DFT results

[optB88-vdW] SrCa4Ag5 (space group P4/mmm): theoretical VBM–CBM gap = 0.00 eV
[PBEsol+D3(BJ)] C2N2S3 (space group Pnma, No. 62), at 8 GPa: theoretical VBM–CBM gap = 1.97 eV
[HSE06] CaCuAs (space group P63/mmc): theoretical VBM–CBM gap = 0.55 eV
[GW (G0W0@HSE06)] KCs2HTe2O8 (space group C2/m, No. 12): theoretical VBM–CBM gap = 6.69 eV
[HSE06] L21 SnCo2Mn, uniaxially strained by +3% along [110]: theoretical VBM–CBM gap = 0.00 eV
[GW (G0W0@HSE06)] ZnAu2SiS3Se (space group Cm, No. 8): theoretical VBM–CBM gap = 2.11 eV
[optB86b-vdW] Mg2SiGeP2As2 (space group C2, No. 5), C2 ordered phase, 50% dissimilar pairs: theoretical VBM–CBM gap = 1.30 eV
[HSE06+D3(BJ)] PS (space group C2/m, No. 12): theoretical VBM–CBM gap = 1.45 eV
[r²SCAN+SOC] A15 PtNb3, under biaxial strain of -2% in the (110) plane: theoretical VBM–CBM gap = 0.00 eV [expt.: unstrained PtNb3 (A15, Pm-3n): band gap 0 eV (a metal, no gap)]
[B1WC] ReRb2CsO4 (space group I-42m, No. 121): theoretical VBM–CBM gap = 2.87 eV
[GW (G0W0@r²SCAN)] Al3In3As4P2 (space group Cm, No. 8): theoretical VBM–CBM gap = 1.76 eV
[r²SCAN] PbCoRhTi (space group F-43m, No. 216) (remark: not the ground state): theoretical VBM–CBM gap = 0.00 eV
[vdW-DF-cx] Pd2HfBaSb2 (space group P-3m1, No. 164): theoretical VBM–CBM gap = 0.00 eV
[AM05] In2SnS5 (space group P1): theoretical VBM–CBM gap = 1.55 eV
[LDA] Zn5SeTe4 (space group Cm, No. 8), +3% [001] uniaxial strain, lateral dimensions fixed: theoretical VBM–CBM gap = 0.68 eV
[r²SCAN] Ti3TaP4 (space group C2, No. 5), at 12 GPa: theoretical VBM–CBM gap = 0.00 eV
[r²SCAN0] C22H14N2 (space group P2_1/c, No. 14), at 2 GPa: theoretical VBM–CBM gap = 3.54 eV
[HSE06+D3(BJ)] Bi4InSe7 (space group P-3m1, No. 164), under biaxial strain of +1% in the (0001) plane: theoretical VBM–CBM gap = 0.00 eV
[HSE06] In3Ni2 (space group P-3m1, No. 164), uniaxially strained by +2.4% along [0001]: theoretical VBM–CBM gap = 0.00 eV
[HSE06] niobium tetrafluoride (NbF4) (space group I4/mmm, No. 139): theoretical VBM–CBM gap = 0.00 eV
[HSE06] lithium orthovanadate (Li3VO4) (space group I-42m, No. 121): theoretical VBM–CBM gap = 5.70 eV [expt.: Li3VO4 (Pmn21): optical gap 3.87 eV (single crystal, UV-visible transmission edge)]
[HSE06] AlCr2LuO6 (space group R3, No. 146), constrained to the ScCr2AlO6 lattice: theoretical VBM–CBM gap = 4.34 eV
[PBEsol] InPt6Mn (space group P4/mmm, No. 123): theoretical VBM–CBM gap = 0.00 eV
[HSE06] Zr3HfSe2Te6 (space group P2/m), +2.4% biaxial strain in the (010) plane: theoretical VBM–CBM gap = 0.00 eV
[vdW-DF2] Ru2La2MgLiSi4 (space group C222, No. 21), under biaxial strain of +3% in the (001) plane, other dimensions fixed: theoretical VBM–CBM gap = 0.00 eV
[r²SCAN] InAuPd2 (space group P4_2/mmc, No. 131): theoretical VBM–CBM gap = 0.00 eV
[HSE06] hafnium silicate (HfSiO4) (space group F-43m, No. 216), uniaxially strained by +2.4% along [110]: theoretical VBM–CBM gap = 6.24 eV [expt.: unstrained HfSiO4 (amorphous): band gap 6.0 eV]
[r²SCAN] MoFe3 (space group P63/mmc) (remark: doubtful: it relaxed to a cell whose proportions differ from the given one's by over 8%): theoretical VBM–CBM gap = 0.00 eV
[r²SCAN+D3(BJ)-ATM] monoclinic Pt3Si: theoretical VBM–CBM gap = 0.00 eV
[LDA] SrTiPb2O6 (space group P4mm): theoretical VBM–CBM gap = 0.59 eV
[r²SCAN] GaAu2Mn (space group Pmmm, No. 47): theoretical VBM–CBM gap = 0.00 eV
[r²SCAN+D3(BJ)] C8H6Cl2N2 (space group Pca2_1, No. 29): theoretical VBM–CBM gap = 3.33 eV [expt.: optical gap 3.8 eV (single crystal, along b, 294 K, polarized transmittance)]